Computed values

Ba4VMo2O12 [C2/m] by PBE+U -> net magnetization 0.05 μ_B/atom
hexagonal MoVS<sub>2</sub>Se<sub>2</sub> [P-6m2, no. 187], cell parameters taken from MoReS<sub>2</sub>Se<sub>2</sub> by DFT (r2SCAN) -> net magnetization 0.17 μ_B/atom
orthorhombic YCrO<sub>3</sub> [Pnma, no. 62], ↑↓↑↓ spin stacking of (010) planes by hybrid DFT (HSE06) -> net magnetization 0.00 μ_B/atom
B1 ErSb by RPBE -> net magnetization 1.37 μ_B/atom
tetragonal Co<sub>2</sub>GaSn [P4/mmm, no. 123], pressure: 9 GPa by DFT (LDA) -> net magnetization 0.33 μ_B/atom
orthorhombic TiCoCu<sub>2</sub> [Pmmm, no. 47], [100] axis strained uniaxially by +1.5% by SCAN (remark: doubtful) -> net magnetization 0.09 μ_B/atom
hexagonal V<sub>2</sub>TaMoS<sub>8</sub> [P-6m2, no. 187], +2.25% isotropic strain within the (0001) plane by PBE+D3(BJ) -> net magnetization 0.15 μ_B/atom
half-Heusler DyPtBi by DFT-PBE -> net magnetization 1.68 μ_B/atom
tetragonal PbCo<sub>2</sub>GeO<sub>6</sub> [P4mm, no. 99], cell parameters taken from PbTi<sub>2</sub>GeO<sub>6</sub> by rev-vdW-DF2 -> net magnetization 0.47 μ_B/atom
orthorhombic CaBi<sub>2</sub>V<sub>2</sub>O<sub>9</sub> [Aea2, no. 41] by DFT (r2SCAN) -> net magnetization 0.00 μ_B/atom
Y6CoBr10 [P-1], -1% uniaxial strain along [100] by DFT-PBE (remark: doubtful: the cells may differ in a second way, such as a distortion that only some of them made, so their differences needn't come from the stated change) -> net magnetization 0.04 μ_B/atom
monoclinic BaCaFe<sub>4</sub>O<sub>7</sub> [Cc, no. 9] by PBE+U -> net magnetization 0.00 μ_B/atom
tetragonal Na<sub>2</sub>Co<sub>4</sub>Zn<sub>2</sub>O<sub>7</sub> [P4<sub>2</sub>nm, no. 102] by DFT (r2SCAN) -> net magnetization 0.00 μ_B/atom
trigonal Tl<sub>2</sub>CrO<sub>2</sub>F [P-3m1, no. 164] by PBE+U -> net magnetization 0.50 μ_B/atom
tetragonal CoNiSi<sub>2</sub> [P4/mmm, no. 123], cell parameters taken from CoPtSi<sub>2</sub> by DFT (r2SCAN) -> net magnetization 0.22 μ_B/atom
AuVO2 [R-3m], spins ferromagnetic by DFT (LDA) -> net magnetization 0.25 μ_B/atom
CrI<sub>3</sub>, freestanding sheet by DFT-PBE -> net magnetization 0.75 μ_B/atom
CaCu5-type LaNi<sub>5</sub>, -1% isotropic strain within the (0001) plane by DFT (r2SCAN) -> net magnetization 0.27 μ_B/atom
cubic HfCoSi [F-43m, no. 216], -2.25% isotropic strain within the (110) plane by revPBE -> net magnetization 0.22 μ_B/atom
tetragonal Sr<sub>2</sub>RuNbO<sub>6</sub> [I4/m, no. 87], +1.5% isotropic strain within the (001) plane by hybrid DFT (HSE06) -> net magnetization 0.10 μ_B/atom
KFe2BiAs [I4mm], +1.5% biaxial strain in the (100) plane by DFT (r2SCAN) -> net magnetization 0.85 μ_B/atom
orthorhombic Tl<sub>2</sub>MnO<sub>3</sub> [Pnma, no. 62] by PBE+U -> net magnetization 0.50 μ_B/atom
ScRuBi2O6 [P4/mmm, tetragonal], at 8 GPa by DFT (r2SCAN) -> net magnetization 0.13 μ_B/atom
CdMnTe2 [Cm] by DFT (r2SCAN) -> net magnetization 0.00 μ_B/atom
tetragonal La<sub>2</sub>Co<sub>2</sub>AlAs [P4mm, no. 99], +1.5% isotropic strain within the (001) plane by PW91 -> net magnetization 0.19 μ_B/atom
hexagonal MoVS<sub>4</sub> [P-6m2, no. 187] by PBE+D3(BJ) -> net magnetization 0.12 μ_B/atom
cubic NiPt [Pm-3m, no. 221], cell parameters taken from NiHg by DFT-PBEsol -> net magnetization 0.55 μ_B/atom; vs measured: unstrained Ni0.5Pt0.5 (alloy, Fm-3m): saturation moment per atom 0.22 μB (average moment per atom)
tetragonal Ca<sub>2</sub>Mn<sub>2</sub>N [P4/mmm, no. 123], -0.5% isotropic strain within the (001) plane by r2SCAN+rVV10 -> net magnetization 0.00 μ_B/atom
monoclinic FeNbSe<sub>4</sub> [P2/m, no. 10], cell parameters taken from FeNbS<sub>4</sub> by rev-vdW-DF2 -> net magnetization 0.06 μ_B/atom
monoclinic Sr<sub>4</sub>LaV<sub>5</sub>O<sub>15</sub> [C2/m, no. 12] by PBE+U -> net magnetization 0.16 μ_B/atom
K3CoNi2F9 [C2/m] by PBE+U -> net magnetization 0.07 μ_B/atom
CrTiN2 [P4/mmm], -3% uniaxial strain along [001] by DFT (LDA) -> net magnetization 0.57 μ_B/atom